Computed values

formula; symmetry; system; theory; remark; result; experiment
Ca4PdZn; P4/mmm; -; SG4; -; volume 28 Å³/atom; -
Sn3SiGe4; Cm; at 0.5 GPa; PBEsol; without LO-TO splitting; highest zone-center phonon 335 cm-1; -
In2Ga2AlAs5; Imm2; -; LDA; -; volume 24 Å³/atom; -
Tl3H2F; Immm; external pressure of 1.5 GPa; HSE06; -; density of states within about 0.2 eV of the Fermi level 0.062 states/eV per atom; -
ZrRuRh2B; P4/mmm; -; MACE-MPA-0 (machine-learned potential); -; volume 14 Å³/atom; -
Mg3Au4Zn; P4/mmm; -; PBEsol+D3(BJ); -; density of states within about 0.2 eV of the Fermi level 0.276 states/eV per atom; -
MnPtF6; R-3; +1% uniaxial strain along [11-20]; HISS; -; largest spin moment on one atom 4.473 μB; -
TaNbCo6Al4; I4/mmm; -; HSEsol; -; volume 12 Å³/atom; -
ZnInAlSe3Te; P1; -; PET-OMAD-S (machine-learned potential); -; bulk modulus 36 GPa; -
TaWS3Se; P3m1; -; rVV10; -; density of states within about 0.2 eV of the Fermi level 0.447 states/eV per atom; -
Co4HfZrGe4; Cmmm; -; PBEsol; -; "longitudinal speed of sound in a polycrystal 5.600 km/s; transverse speed of sound in a polycrystal 3.004 km/s; elastic Debye temperature 413.4 K"; -
BaAgBi; P63/mmc; -; PET-OMat-S (machine-learned potential); -; volume 34 Å³/atom; volume = 32.39 Å³/atom (diffraction)
cubic perovskite rubidium tantalate; -; -; HSE06+BSE; -; refractive index at 589 nm with excitons 2.439; -
SnSiO4; Cmmm; +1% isotropic strain within the (010) plane; MACE-MPA-0 (machine-learned potential); -; volume 10 Å³/atom; -
AgBiSF2; Cmcm; -; r2SCAN; -; hole mass (harmonic mean over directions) 1.539 m_e; -
Sr3La3P3TeSe2; Cm; -; SevenNet-l3i5 (machine-learned potential); -; volume 31 Å³/atom; -
Mg3GaO; Pm-3m; -; WC; -; volume 16 Å³/atom; -
fluorite-type cobalt disilicide; Fm-3m; -; r2SCAN; -; "Poisson's ratio (Hill average) 0.311; longitudinal speed of sound in a polycrystal 7.868 km/s; transverse speed of sound in a polycrystal 4.117 km/s; elastic Debye temperature 591.0 K"; Debye temperature = 510 K
Sr2SiS4; P2_1/m; -; vdW-DF2; -; formation energy -1.9 eV/atom; -
BaAu3; R-3m; -; PBEsol; -; resistivity at 300 K 22 μΩ cm; -
CaHgIn2F10; P-1; -; LDA; doubtful: it includes the strain energy of another functional's geometry; formation energy -2.6 eV/atom; -
GeSb2Te4 (GST-124); R3m; -; rVV10; without LO-TO splitting; highest zone-center phonon 171 cm-1; GeSb2Te4 (alloy, R-3m): highest zone-centre phonon = 172.5 cm⁻¹ (film, Raman scattering at 633 nm)
BaPdAgCd; R3m; on the lattice of BaPdAgIn; PBEsol; -; "density of states within about 0.2 eV of the Fermi level 0.460 states/eV per atom; mean Fermi velocity 5.836 10⁵ m/s; Drude plasma energy (mean over directions) 4.590 eV; Drude plasma energy (in the basal plane) 5.173 eV; Drude plasma energy (along c) 3.112 eV; resistivity times mean free path, ρλ (mean over directions) 16.98 10⁻¹⁶ Ω m²"; -
MoPd6Zn; P4/mmm; -; AM05; -; density of states within about 0.2 eV of the Fermi level 0.540 states/eV per atom; -
PtCd2; Cmcm; -; r2SCAN; -; "density 12.87 g/cm³; mean distance to the nearest neighbour 2.847 Å; lattice constant a 8.789 Å; lattice constant b 5.089 Å; lattice constant c 4.845 Å; mean distance from the Cd site to its 12 nearest neighbours 2.953 Å"; -
Hf2Cr3Pt; R-3m; -; PBEsol; -; "elastic constant C33 337.8 GPa; elastic constant C44 89.14 GPa; Poisson's ratio (Hill average) 0.338; longitudinal speed of sound in a polycrystal 4.953 km/s; transverse speed of sound in a polycrystal 2.452 km/s; elastic Debye temperature 332.9 K"; -
Rb2HfBr4I2; C2/m; -; r2SCAN; -; "mean electronic relative permittivity 3.310; long-wavelength refractive index (mean over directions) 1.819"; -
anhydrite (CaSO4); Cmcm; -; PBEsol; -; formation energy -2.3 eV/atom; formation enthalpy = -1432.7 kJ/mol (anhydrous, 298 K)
LaEu3Fe4C4; I4mm; -; PBEsol; -; lowest optical phonon at the zone centre (negative if imaginary) 62.57 cm⁻¹; -
HfTiIr2Au2Ga2; P-4m2; -; r2SCAN; -; "density 14.86 g/cm³; mean distance to the nearest neighbour 2.718 Å; lattice constant a 4.084 Å; lattice constant c 7.666 Å; mean distance from the Au site to its 13 nearest neighbours 2.890 Å"; -
Lu2ZrN3; P-3m1; at the lattice parameters of Y2ZrN3; PBEsol; -; "density of states within about 0.2 eV of the Fermi level 0.182 states/eV per atom; Drude plasma energy (mean over directions) 4.613 eV; Drude plasma energy (in the basal plane) 5.138 eV; Drude plasma energy (along c) 3.324 eV; resistivity times mean free path, ρλ (mean over directions) 18.52 10⁻¹⁶ Ω m²; resistivity times mean free path, ρλ (in the basal plane) 15.09 10⁻¹⁶ Ω m²"; -
indium orthovanadate-V; -; biaxially strained by +3% in the (001) plane, cell otherwise fixed; DD-RSH-CAM; -; computed band gap 3.9 eV; -